DFT results

Q: What does r2SCAN+rVV10 give for AcTeSe (P4/nmm)?
A: The ΔH<sub>f</sub> is -1.90 eV per atom.

Task: estimate the HSE06 result for zinc-blende ZnS (F-43m).
Answer: computed min. direct gap 3.28 eV, mass per unit volume 4.05 g/cc and energy relative to competing phases -604 meV per atom
In experiments on it, the band gap is 3.6 eV (β, 0 K) and the density is 4.087 g/cm³ (cubic (-43m), single crystal).

Q: What does r2SCAN, of the electrons alone, at long wavelengths give for As<sub>2</sub>Te<sub>2</sub>S (P2<sub>1</sub>/c)?
A: The Δn is 0.963 and the index of refraction (n) is 3.507.

Q: What does r2SCAN+rVV10 give for Ni<sub>3</sub>In<sub>2</sub>S<sub>2</sub> (R-3m)?
A: The average volume per atom is 15.8 Å^3/atom.

Task: estimate the HSE06 result for NaBiTi<sub>2</sub>O<sub>6</sub> (R3).
Answer: average volume per atom 11.7 Å^3/atom

Task: estimate the HSE06 with spin-orbit coupling result for defect chalcopyrite CdIn<sub>2</sub>Te<sub>4</sub>.
Answer: difference between the direct and fundamental band gaps (HSE06+SOC) 0.00 eV and HSE06 band gap reduction due to spin-orbit coupling 0.32 eV

Task: estimate the HSE06 result for CaAuCl3 (P2/m).
Answer: computed E<sub>g</sub> 4.74 eV

Q: What does HSE06 give for LiAgCeCl<sub>6</sub> (P312)?
A: The computed min. direct gap is 2.06 eV.

Q: What does r2SCAN, of the electrons alone give for BaPb<sub>2</sub>F<sub>6</sub> (I4/mmm)?
A: The Δn is 0.019 and the index of refraction (n) is 1.691.

Q: What does r2SCAN give for ThOSe (P4/nmm)?
A: The average volume per atom is 19.2 Å^3/atom.
When ThOSe (P4/nmm) is measured, the volume is 18.88 Å³/atom (100 K, diffraction).

Task: estimate the r2SCAN+rVV10 result for K2AgP (Cmcm).
Answer: mass per unit volume 3.29 g/cc, energy relative to competing phases -45 meV per atom and E<sub>coh</sub> 2.58 eV per atom

Q: What does HSE06 give for Zn<sub>2</sub>SbBF<sub>4</sub> (P2<sub>1</sub>2<sub>1</sub>2<sub>1</sub>)?
A: The computed E<sub>g</sub> is 3.46 eV.

Task: estimate the r2SCAN result for BeZn2AsP (R3m).
Answer: average volume per atom 17.9 Å^3/atom

Task: estimate the linear response in PBEsol result for Na2Ti2As2H (I4/mmm).
Answer: electron-phonon coupling constant 0.19

Q: What does r2SCAN give for KInO<sub>2</sub> (R-3m)?
A: The ΔH<sub>f</sub> is -1.82 eV per atom.

Task: estimate the r2SCAN+rVV10 result for Pd2AuTe3Se3 (R3).
Answer: average volume per atom 22.3 Å^3/atom